EAM (force field) gives MoPt (Pmma) a V/N of 16.0 Å³ per atom.

DFT-LDA predicts that Hf8Co2MgAg (I4/mmm) has a net magnetization of 0.03 μ_B/atom.

As measured, GaLi2 (Cmcm) has a volume of 15.83 Å³/atom (diffraction). DFT (PBEsol) gives GaLi₂ (Cmcm) a V/N of 15.0 Å³ per atom.

rVV10 predicts that Tl3Ga3S3Te2Se (P31m) (remark: without LO-TO splitting) has a highest Γ-point phonon frequency of 223 cm-1.

DFT (PBEsol) predicts that GaCdZr₄ (I422) has an electronic DOS in a window of about ±0.2 eV centered on the Fermi energy of 1.000 states/eV per atom, a Voigt–Reuss–Hill shear modulus of 39.82 GPa, a VRH-averaged elastic modulus E of 106.5 GPa, a C11 of 155.8 GPa, a C12 of 71.55 GPa and a C13 of 97.50 GPa.

DFT (PBEsol) gives Ga₂Al₃ScN₆ (P3m1) a lowest zone-center optical phonon frequency (negative if imaginary) of 73.68 cm-1, an ε∞ (isotropic average) of 5.474, a polarization-averaged long-wavelength refractive index of 2.340 and an extraordinary minus ordinary refractive index of 0.008.

SG4 predicts that Cu₂AgRu₃ (P4/mmm) has an electronic DOS in a window of about ±0.2 eV centered on the Fermi energy of 1.415 states/eV per atom.

Experimentally, PtTe (R-3m) has a highest zone-centre phonon of 185.1 cm⁻¹ (film, Raman). r2SCAN+D3(BJ) gives PtTe (R-3m) (+1.6% biaxial strain in the (0001) plane) (remark: without LO-TO splitting) a highest Γ-point phonon frequency of 174 cm-1.

r2SCAN meta-GGA gives Ag₂Pt₃Ba (P6/mmm) a unit cell dimension a of 5.572 Å, a unit cell dimension c of 4.509 Å, a D_calc of 12.85 g/cm3 and a mean nearest-neighbor separation of 2.844 Å.

LDA (VWN) predicts that HfZrRu2Sb2 (P-4m2) (remark: doubtful: it includes the strain energy of another functional's geometry) has a HfRuSb–ZrRuSb mixing energy (F4̄3m endmembers as reference) of -0.382 meV atom⁻¹.

DFT (PBEsol) gives RuLaBa₂O₆ (R3̄) (+0.75% biaxial strain in the (0001) plane) (remark: not the ground state) a lowest zone-center optical phonon frequency (negative if imaginary) of 61.88 cm-1.

DFT (PBEsol) gives LuZrTi2P2 (I4mm) a formation energy from the elements of -1.22 eV per atom.

PET-OMat-S (machine-learned potential) gives Cs₂PuCl₆ (dicesium hexachloroplutonate) (P3̄m1) (+1.6% biaxial strain in the (11-20) plane) a lowest zone-center optical phonon frequency (negative if imaginary) of 24.96 cm-1.

HSE06 hybrid DFT gives ZnCaOTe (P6₃mc) a computed bandgap energy of 2.55 eV.

r2SCAN meta-GGA predicts that ordered AlAs₀.₂₅Sb₀.₇₅ (I4̄2m) has a D_calc of 4.110 g/cm3, a mean nearest-neighbor separation of 2.557 Å, a unit cell dimension a of 6.053 Å, a unit cell dimension c of 12.09 Å and an average distance between Al and its 4 nearest neighbours of 2.622 Å.

BEEF-vdW predicts that VZr₂C (P6̄m2) has an electronic DOS in a window of about ±0.2 eV centered on the Fermi energy of 1.160 states/eV per atom.